formula	symmetry	case	experiment	method	remark	result
Hf2Ir2Co2InGa	P-4m2	-	-	PBEsol	-	volume 15.1 Å³ per atom
NbW2AlC2	P63/mmc	-	-	PBEsol	-	volume 12.5 Å³ per atom
Ti3Si	Fm-3m	-	-	r2SCAN	-	energy of formation -0.37 eV per atom
iron(III) fluoride	Pm-3m	up-up-down-down spin configuration	FeF3 (Fd-3m): ordered moment = 3.32 μB (for Fe, by neutron scattering)	HSE06	-	largest spin moment on one atom 4.157 μB; energy relative to the parallel start -28.55 meV per Fe atom
cadmium metaborate	I4/m	[001] axis strained by -3.6%, remaining dimensions unchanged	-	evGW@r2SCAN	-	calculated smallest direct gap 6.564 eV
zinc-blende CdS	F-43m	+3% uniaxial strain along [110]	unstrained CdS (cubic, F-43m): band gap = 2.5 eV (298 K)	HSE06	-	calculated band gap 2.00 eV
Pd10CdGaAs2	Pmmm	-	-	PET-OMAD-S (machine-learned potential)	-	energy of formation -0.45 eV per atom
RuIr3O8	Immm	under biaxial strain of -2% in the (100) plane	-	PET-MAD-S 1.6 (machine-learned potential)	-	volume 10.3 Å³ per atom
TaNb2Si2	P4/mbm	+1.6% (110) biaxial strain, out-of-plane dimension fixed	-	PBEsol	-	density of states within about 0.2 eV of the Fermi level 0.627 states/eV per atom; energy relative to the unstrained cell 10.94 meV/atom; mean in-plane stress, positive in tension 7.245 GPa
CuSnBi	P-43m	-	-	PET-OMat-S (machine-learned potential)	-	energy of formation 0.09 eV per atom
TaNi2P2	P-3m1	-	-	SevenNet-l3i5 (machine-learned potential)	-	lowest optical phonon at the zone centre (negative if imaginary) 102.0 cm⁻¹
lithium phosphate	I-42m	-	-	SevenNet-0 (machine-learned potential)	-	lowest optical phonon at the zone centre (negative if imaginary) 222.1 cm⁻¹
WC-type MoN	P-6m2	-	-	PBEsol	-	elastic constant C13 240.8 GPa; elastic constant C33 782.2 GPa; elastic constant C44 133.6 GPa; Poisson's ratio (Hill average) 0.289; longitudinal speed of sound in a polycrystal 8.253 km/s; transverse speed of sound in a polycrystal 4.498 km/s
NbRu5RhAl5	I-4m2	-	-	PBEsol	-	lowest optical phonon at the zone centre (negative if imaginary) 119.8 cm⁻¹
GaBiS	C2/m	-	-	r2SCAN+D3(BJ)	-	volume 27.0 Å³ per atom
MnCr5	Cmmm	-	-	PBEsol	-	volume 11.0 Å³ per atom
C12H12S4	P21/c	2 GPa	-	rVV10	-	hole mass (harmonic mean over directions) 0.760 m_e
In3AsS3	Cm	-	-	HSE06	-	shortest distance from As to its first shell of neighbours 2.600 Å; longest distance from As to its first shell of neighbours 2.633 Å
ordered K0.5Rb0.5CdIrCl6	C2	-	-	LDA	doubtful	mean electron mass 5.66 electron masses
Ti3Pt4	I4/mmm	-	-	vdW-DF-cx	-	energy of formation -0.82 eV per atom
TaCo4Al5	P4/mmm	-	-	MACE-MPA-0 (machine-learned potential)	-	shear modulus (Hill average) 103.0 GPa; Young's modulus (Hill average) 261.3 GPa; elastic constant C11 301.6 GPa; elastic constant C12 132.9 GPa; elastic constant C13 139.5 GPa; elastic constant C33 269.6 GPa
Pt5Pd	P4/mmm	-	-	HISS	-	density of states within about 0.2 eV of the Fermi level 0.945 states/eV per atom
Ca2CdPSb	Cmc21	uniaxial [100] strain of +0.5%	-	r2SCAN	-	hole mass (harmonic mean over directions) 0.488 m_e; energy relative to the unstrained cell 0.159 meV/atom; uniaxial stress, positive in tension 0.428 GPa
C6H10F6N2Si	P2/c	-	-	HSE06+D3	-	calculated band gap 5.59 eV